{"compound": "SrCaNi2O4", "space_group": "I4/mmm", "method": "TASK", "DOS near EF (about ±0.2 eV) [states/eV per atom]": 0.523, "spin polarization ratio near the Fermi energy [%]": -62.51, "maximum site-projected spin moment [μ_B]": 0.825}
{"compound": "Sr2ZrO2S2", "space_group": "I4/mmm", "method": "SevenNet-0 (machine-learned potential)", "Hill shear modulus [GPa]": 47.16, "VRH-averaged elastic modulus E [GPa]": 120.6, "C11 [GPa]": 197.2, "C12 [GPa]": 78.59, "C13 [GPa]": 41.45, "C33 [GPa]": 129.6}
{"compound": "C12H16Cl2AuN4O8", "space_group": "No. 2", "method": "r²SCAN+D3(BJ)", "ΔEf [eV per atom]": -0.1}
{"compound": "AgNaIn2Se4", "space_group": "No. 121", "method": "HSE", "effective mass of electrons [m₀]": 0.15}
{"compound": "CsOsF6 (cesium hexafluoroosmate(V))", "space_group": "No. 166", "system": "uniaxial [1-100] strain of +0.5%", "method": "AM05", "computed energy band gap [eV]": 1.1}
{"compound": "Mg2Au2Ga", "space_group": "No. 71", "system": "+3% isotropic strain within the (010) plane", "method": "GGA-PBEsol", "DOS near EF (about ±0.2 eV) [states/eV per atom]": 0.318, "E_strained − E_unstrained [meV atom⁻¹]": 11.81, "mean in-plane stress (negative in compression) [GPa]": 3.545}
{"compound": "ScTaP2", "space_group": "P4/mmm", "method": "PET-OMAD-S (machine-learned potential)", "bulk modulus [GPa]": 141}
{"compound": "Ga2TeSe", "space_group": "No. 46", "expt.": "GaTe0.5Se0.5 (alloy, monoclinic, C2/m): band gap 1.8 eV (nanostructure, photoluminescence)", "method": "GW (G0W0 from HSE06)", "computed energy band gap [eV]": 0.7}
{"compound": "Be2Ag4SiGeTe8", "space_group": "No. 38", "method": "LAK", "DOS near EF (about ±0.4 eV) [states/eV per atom]": 0.148}
{"compound": "Li4MnPd5", "space_group": "P4/mmm", "method": "HSE", "remark": "not the ground state; doubtful", "DOS near EF (about ±0.2 eV) [states/eV per atom]": 0.182}
{"compound": "KLuO2", "space_group": "No. 194", "system": "external pressure of 10 GPa", "method": "HSE06+BSE", "remark": "doubtful", "binding energy Eb of the lowest-energy direct exciton [eV]": 0.699, "excitation energy of the lowest-lying bright excitonic state [eV]": 5.386, "index of refraction n at a wavelength of 589 nm accounting for electron-hole attraction": 1.983}
{"compound": "TiHfTaSe6", "space_group": "No. 156", "method": "HSE", "remark": "doubtful: it includes the strain energy of another functional's geometry", "ΔEf [eV per atom]": -1.2}
{"compound": "GeCl3F3Si", "space_group": "C2/m", "system": "at 2 GPa", "method": "r²SCAN+rVV10+SOC", "volume per atom [Å3/atom]": 20}
{"compound": "TaCo", "space_group": "Pm-3m", "system": "-3% biaxial strain in the (001) plane", "method": "HSE", "remark": "not the ground state", "computed energy band gap [eV]": 0.0}
{"compound": "HfTa3C4", "space_group": "C2/m", "method": "r²SCAN", "ΔEf [eV per atom]": -0.9}
{"compound": "CoNiAg2", "space_group": "No. 187", "method": "SevenNet-l3i5 (machine-learned potential)", "Hill shear modulus [GPa]": 41.18, "VRH-averaged elastic modulus E [GPa]": 112.4, "C11 [GPa]": 213.4, "C12 [GPa]": 140.5, "C13 [GPa]": 81.94, "C33 [GPa]": 215.4}
{"compound": "TiNb3CN3", "space_group": "No. 160", "system": "-3% isotropic strain within the (10-10) plane", "method": "r²SCAN", "volume per atom [Å3/atom]": 10}
{"compound": "Hf4Co2Cu", "space_group": "No. 166", "method": "r²SCAN+rVV10", "remark": "doubtful: it includes the strain energy of another functional's geometry", "ΔEf [eV per atom]": -0.1}
{"compound": "MnNiSn4", "space_group": "No. 123", "method": "r²SCAN+SOC", "remark": "not the ground state", "DOS near EF (about ±0.2 eV) [states/eV per atom]": 0.385, "maximum site-projected spin moment [μ_B]": 3.752, "maximum absolute m_orb over all atomic sites [μ_B]": 0.033}
{"compound": "AgCuSnTe3", "space_group": "No. 11", "system": "uniaxial [100] strain of +1.6%", "method": "r²SCAN", "volume per atom [Å3/atom]": 27}
{"compound": "CsTl2TaSe4", "space_group": "No. 121", "method": "HSE", "computed direct gap Eg,dir [eV]": 3.032, "orientationally averaged effective hole mass (harmonic average) [m₀]": 0.581}
{"compound": "LaCr2SiGeC", "space_group": "No. 99", "method": "vdW-DF2", "volume per atom [Å3/atom]": 16}
{"compound": "YLu2As3", "space_group": "I4/mmm", "method": "GGA-PBEsol", "volume per atom [Å3/atom]": 23}
{"compound": "VCo7", "space_group": "No. 187", "method": "SevenNet-l3i5 (machine-learned potential)", "ΔEf [eV per atom]": -0.1}